Computed values

formula & space group & case & method & remark & theoretical VBM–CBM gap [eV] & experiment \\
\hline
SnPtSe2S2 & - & two-dimensional structure & HSEsol & - & 1.53 & - \\
ZrSnS2Se2 & P2/m & - & PBE+D3(BJ) & - & 0.00 & - \\
ordered Ge0.75Si0.25(11-20) slab & R3m & 6.0 Å layer with hydrogen surface passivation & DFT (PBEsol) & - & 1.43 & - \\
thortveitite-type magnesium diarsenate(110) slab & - & 10.2 Å slab & DFT (PBEsol) & - & 3.30 & - \\
Si8Ge3C & Pm & - & DFT (PBEsol) & - & 0.00 & - \\
ZrTiO4 & P2/c & (001) surface, 7.6 Å film & DFT (PBEsol) & - & 2.48 & bulk ZrTiO4 (alloy, Pbcn): band gap 3.65 eV (diffuse reflectance at room temperature) \\
ordered GaAs0.75P0.25 & P-43m & - & PBE+D3(BJ) & - & 0.70 & GaAs0.75P0.25 (alloy, F-43m): band gap 1.72 eV (film, photoluminescence) \\
hexagonal molybdenum monophosphide(11-20) slab & - & 6.4 Å slab & PW91 & - & 0.00 & bulk MoP (P-6m2): band gap 0 eV (a metal, no gap) \\
Sc2In4AlGaN8 & Amm2 & - & hybrid DFT (HSE06) & doubtful: the cells may differ in a second way, such as a distortion that only some of them made, so their differences needn't come from the stated change & 1.62 & - \\
Cd2ZnSSe2(010) slab & Cm & 8.4 Å slab & HSE06@PBE & - & 2.43 & - \\
ordered Ga0.75Al0.25As(11-20) slab & P3m1 & 6.0 Å slab & HSE06@PBE & - & 1.54 & Ga0.75Al0.25As (alloy, F-43m): band gap 1.81 eV (film, 300 K, direct, reflectivity) \\
WSSe & P-3m1 & - & optB88-vdW & - & 0.72 & WSSe (P3m1): optical gap 1.89 eV (film, 1 layer, 4 K, reflectance contrast and photoluminescence) \\
ordered Hg0.5Zn0.5Se(11-20) slab & R3m & 10.4 Å slab & WC & - & 0.80 & - \\
ordered In0.5Al0.5P & P3m1 & - & DFT-LDA & - & 1.36 & In0.5Al0.5P (alloy, F-43m): smallest direct gap 2.69 eV (film, 5 K) \\
O3I & P-1 & sheet, 2 layers & PBE0@PBE & - & 4.06 & - \\
ordered Sc0.5In0.5N & R-3m & - & B3LYP & - & 2.54 & - \\
Na4TiSnO6 (sodium titanium tin oxide) & C2 & - & WC & - & 2.97 & - \\
PbZnSeTe & R3m & two-dimensional structure, 4L & PBE+D3(BJ) & - & 0.58 & - \\
Mn3Fe3SbP2 & P-6 & - & DFT (r2SCAN) & - & 0.00 & - \\
Ga4Al2P3Sb2As & Cm & - & HSE06@PBE & - & 1.05 & - \\
hexagonal trisodium phosphide(0001) slab & - & 13.2 Å slab & DFT (r2SCAN) & - & 0.92 & - \\
La2ScAlO6 (lanthanum scandium aluminum oxide) & R-3 & - & hybrid DFT (HSE06) & - & 6.23 & - \\
MgSc4In2HfO12 & C2 & - & DFT (PBE) & - & 2.70 & - \\
InGa2ScO6 (indium gallium scandium oxide) & Cm & - & DFT (r2SCAN) & - & 2.57 & - \\